Simulation summary

CoBa2B2O6 in R-3m, under biaxial strain of +3.6% in the (0001) plane, other dimensions fixed
functional: LDA
remark: doubtful: the average over energy may be far from the value at the Fermi level itself, and can even change the other way
electronic DOS in a window of about ±0.4 eV centered on the Fermi energy: 0.352 states/eV per atom

ZrNb2Pb3O9 in P-3m1
functional: GGA-PBEsol
remark: without LO-TO splitting
maximum zone-center phonon frequency (no LO-TO splitting): 722 cm^-1

KMnVF6 in P312, -3% biaxial strain in the (0001) plane
functional: HSE
atomic volume: 16.0 A^3/atom

Mg2Sn3SeTe4 in R3m
functional: PET-MAD-S 1.6 (machine-learned potential)
bulk elastic modulus: 43 GPa

SnUO4 in I41/amd
functional: GGA-PBEsol
remark: without LO-TO splitting
maximum zone-center phonon frequency (no LO-TO splitting): 665 cm^-1

PdCaO3 in P63/mmc
functional: HSE
atomic volume: 12.7 A^3/atom

ordered In0.5Ga0.5P0.5Sb0.5 in Pmmm
functional: GGA-PBEsol
atomic volume: 20.9 A^3/atom

IrCoV2Si2 in P-4m2, ε_[110] = -1%, uniaxial
functional: B1WC
calculated direct band gap: 1.338 eV

NaGeP in P63mc
functional: GGA-PBEsol
directional harmonic mean hole mass ⟨1/mh*⟩⁻¹: 0.434 m₀

AlCuRu in Imma
functional: r²SCAN
atomic volume: 12.9 A^3/atom

ordered Mg0.4Zn0.6S0.2Se0.8 in R3m, ε_biax = +1.5% in the (10-10) plane
functional: HSE
calculated direct band gap: 2.542 eV

ZnCu2SiS4 in Pmn21, ε_[001] = -0.75%, uniaxial
functional: r²SCAN
atomic volume: 17.8 A^3/atom
experimental value: unstrained ZnCu2SiS4 (Pmn21): volume 18.26 Å³/atom (296 K, diffraction)